PBEsol predicts that blue gold (AuIn2) has a mean nearest-neighbour (NN) spacing of 2.824 Å, a cell length a of 6.523 Å and a mean distance between the indium site and the 4 closest atoms of 2.824 Å. Measurements on it find a = 6.515 Å (fluorite type).

PBEsol gives Ga5PAs4 (space group R3m) ((0001) in-plane biaxial strain of +0.5%) an electron effective mass of 0.04 m_e.

LDA gives Sc3GaO6 (space group R3) a calculated smallest valence-to-conduction band gap at the same k-point of 4.442 eV.

r2SCAN+D3(BJ) gives SrAl2ZrO6 (space group P4/mmm) an atomic volume of 9.9 Å³ per atom.

HSE06@PBE predicts that NaLiClI (space group R3m) (at p = 0.5 GPa) has a calculated E_gap of 4.19 eV.

optB88-vdW predicts that rock-salt TiN (space group Fm-3m) (at 10 GPa) has an atomic volume of 9.3 Å³ per atom. Measurements on TiN (Fm-3m) at ambient pressure find a volume of 9.49 Å³/atom (diffraction).

PBEsol gives Mg2CdZnS4 (space group P4mm) (at p = 1.5 GPa) a relative volume change of -1.702 %.

PET-OMat-S (machine-learned potential) gives HfTiN2 (space group P4/mmm) (at p = 6 GPa) a lowest Γ-point phonon frequency excluding acoustic modes (imaginary reported as negative) of 197.5 cm⁻¹.

SevenNet-0 (machine-learned potential) predicts that Sc2GaAl2As5 (space group Imm2) has a ΔH_f of -0.63 eV per atom.

PBEsol gives Ga4SbP3 (space group P-43m) a Hill-averaged shear modulus G_H of 45.29 GPa, a Young's modulus (Voigt–Reuss–Hill average) of 113.0 GPa, a C11 of 117.4 GPa, a C12 of 53.00 GPa and a C44 of 56.93 GPa.

PET-MAD-S 1.6 (machine-learned potential) gives cadmium germanium diarsenide (space group Aem2) ((100) in-plane biaxial strain of +1.6%) an atomic volume of 26.0 Å³ per atom.

PET-MAD-S 1.6+D3(BJ) (machine-learned potential) gives Mo2Se3Te (space group Imm2) (remark: without LO-TO splitting) a highest Γ-point phonon frequency of 348 cm⁻¹.

PBEsol predicts that Ce3ZrO8 (space group C2/m) (at p = 5 GPa) has a cell length a of 12.33 Å, a lattice parameter b of 3.743 Å, a unit-cell edge length c of 6.462 Å, a D_calc of 7.231 g/cm^3, a mean nearest-neighbour (NN) spacing of 2.238 Å and a shortest Zr–neighbor distance in the first coordination shell of 2.189 Å.

PBEsol predicts that HfNb5 (space group P2/m) has a calculated E_gap of 0.00 eV.

SevenNet-l3i5+D3(BJ) (machine-learned potential) gives a 2D sheet of MoW3S2Se6 (ε_biax = -1% in plane) a strain-induced change in total energy of 2.788 meV/atom and an average in-plane stress σ_2D (+ tensile, − compressive) of -1.492 N/m.

PBEsol gives ZrN (space group P63/mmc) (+1% uniaxial strain along [0001], other dimensions held) (remark: without LO-TO splitting) a highest Γ-point phonon frequency of 625 cm⁻¹.